DFT results

With r²SCAN, we obtain for the (0001) surface plane of Ag2CuPt3 (P-3m1) (outermost layer Pt, subsurface Ag, Pt and Cu) a work function of 5.85 eV.
Calculations on the (0001) surface of YPt2In (P63/mmc) (ending in half a plane of Pt over Y) with r²SCAN yield a work function of 3.62 eV.
Calculations on the (10-11) surface plane of Ag5Ba (P6/mmm) (outermost layer half a layer of Ag, subsurface Ag and BaAg2) with r²SCAN yield a work function of 3.57 eV.
With r²SCAN, we obtain for the (0001) surface of kagome FeSn (P6/mmm) (ending in 2 Sn over Fe3Sn) a work function of 4.53 eV. In experiments on FeSn (hexagonal kagome (alternating Fe3Sn and Sn2 layers), P6/mmm), the work function is 4.1 eV (film, (0001) face, secondary electron cut-off photoemission).
With r²SCAN, we obtain for the (001) surface plane of Ni4YSi (Cmmm) (outermost layer Ni2Si, subsurface YNi2) a work function of 4.98 eV.
Calculations on the (111) surface plane of NiSc (Pm-3m) (outermost layer Sc, subsurface Ni) with r²SCAN yield a work function of 2.70 eV.
Calculations on the (100) surface plane of ZrP2 (zirconium diphosphide) (Pnma) (outermost layer 2 P, subsurface Zr) with r²SCAN yield a work function of 4.32 eV.
With r²SCAN, we obtain for the (110) surface of rock-salt ScP (Fm-3m) (ending in ScP over ScP) a work function of 4.25 eV.
Calculations on the (100) surface plane of Ir8Mn (I4/mmm) (outermost layer 3 Ir, subsurface 3 Ir) with r²SCAN yield a work function of 5.07 eV.
Calculations on the (10-11) surface plane of Ir2B3 (P63/mmc) (outermost layer B, subsurface B and IrB) with r²SCAN yield a work function of 5.33 eV.
Calculations on the (10-11) surface plane of GaHf2C (P63/mmc) (outermost layer Hf, subsurface C) with r²SCAN yield a work function of 3.55 eV.
Calculations on the (010) surface of Pd2B (Pnnm) (ending in Pd over B) with r²SCAN yield a work function of 4.50 eV.
Calculations on the (11-20) surface plane of Pd7P3 (R-3) (outermost layer 2 Pd, subsurface P) with r²SCAN yield a work function of 4.94 eV.
With r2SCAN+rVV10, we obtain for the (210) surface plane of B2 indium monotelluride (outermost layer half a layer of Te, subsurface In) a work function of 5.01 eV.
With r²SCAN, we obtain for the (10-10) surface of BaIr2In9 (P6/mmm) (ending in 2 In over Ir) a work function of 3.99 eV.
Calculations on the (10-12) surface plane of SnAgY (P63mc) (outermost layer half a layer of Ag, subsurface Sn) with r²SCAN yield a work function of 4.04 eV.
Calculations on the (10-10) surface plane of Al13Ba7 (P-3m1) (outermost layer half a layer of Al, subsurface Ba2Al3, 2 Al and Ba3Al) with r²SCAN yield a work function of 3.33 eV.
With r²SCAN, we obtain for the (010) surface plane of Ga2Rh5As (Pbam) (outermost layer RhAs, subsurface Rh) a work function of 4.59 eV.
Calculations on the (101) surface plane of YbNi2B2C (ytterbium nickel borocarbide) (I4/mmm) (outermost layer half a layer of Yb, subsurface Ni) with r²SCAN yield a work function of 2.65 eV.
With r2SCAN+rVV10, we obtain for the (110) surface plane of GeTe2 (germanium ditelluride) (C2/c) (outermost layer Te, subsurface Te and 2 Ge) a work function of 5.14 eV.
Calculations on the (010) surface plane of ZnMo2Ti6 (C2/m) (outermost layer ZnMo2Ti6, subsurface ZnMo2Ti6) with r²SCAN yield a work function of 4.06 eV.
With r²SCAN, we obtain for the (010) surface plane of Eu2SiN3 (Cmce) (outermost layer Eu, subsurface N) a work function of 1.81 eV.
Calculations on the (111) surface plane of ZnAg2Mg (Fm-3m) (outermost layer Mg, subsurface Ag) with r²SCAN yield a work function of 3.45 eV.
With r²SCAN, we obtain for the (0001) surface plane of ZrTe (zirconium monotelluride) (P-6m2) (outermost layer half a layer of Te, subsurface Zr) a work function of 4.62 eV.
With r²SCAN, we obtain for the (110) surface of FeSnRuO6 (P42nm) (ending in 3 O over Fe2Sn2Ru2O6) a work function of 6.52 eV.
With r²SCAN, we obtain for the (001) surface of YMn8Fe4 (Cm) (ending in Y over 2 Fe) a work function of 3.44 eV.
Calculations on the (103) surface plane of BiLu2O2 (I4/mmm) (outermost layer O, subsurface Lu2Bi) with r²SCAN yield a work function of 3.70 eV.
Calculations on the (001) surface plane of AlGa4Au3La2 (P-4m2) (outermost layer half a layer of La, subsurface Au) with r²SCAN yield a work function of 2.20 eV.
With r²SCAN, we obtain for the (001) surface plane of In2ZnMg3 (P4/mmm) (outermost layer Mg, subsurface Zn) a work function of 3.36 eV.
With r²SCAN, we obtain for the (001) surface plane of BiAg6F12 (P-1) (outermost layer Ag, subsurface F and AgF) a work function of 6.45 eV.
Calculations on the (110) surface plane of Al2SiO (I-42d) (outermost layer Al, subsurface Al) with r²SCAN yield a work function of 4.11 eV.
Calculations on the (100) surface of Mg2PdIn (P4/mmm) (ending in half a plane of Mg over PdIn) with r²SCAN yield a work function of 3.55 eV.